Simulation summary

Experimentally, CaSi2B2O8 (Pnma) has a volume of 10.45 Å³/atom (298 K, diffraction).
Task: estimate the r2SCAN meta-GGA result for CaSi2B2O8 in #14.
Answer: volume 10.5 Å³/atom

Task: estimate the r2SCAN+rVV10 result for Cs2Tl2Al3F13 in #10.
Answer: bulk modulus 33 GPa

Q: What does GGA-PBE give for La2GeHI in #160?
A: The net magnetic moment is 0.00 μB/atom.

Task: estimate the r2SCAN meta-GGA result for NbZn in #221.
Answer: formation energy 0.07 eV/atom

Task: estimate the r2SCAN+U result for Rb2MgCrF6 in #26.
Answer: density 4.20 g/cm³ and energy above competing phases 27 meV/atom

Q: What does r2SCAN+U give for K5V12O6F17 in P4/mmm?
A: The formation energy is -2.74 eV/atom.

Task: estimate the GGA-PBE result for CeCo2Be2 in #139.
Answer: formation energy -0.10 eV/atom

Task: estimate the GGA-PBE result for Li2BeF4 (FLiBe) in #227.
Answer: density 2.70 g/cm³, energy above competing phases 53 meV/atom and cohesive energy 4.72 eV/atom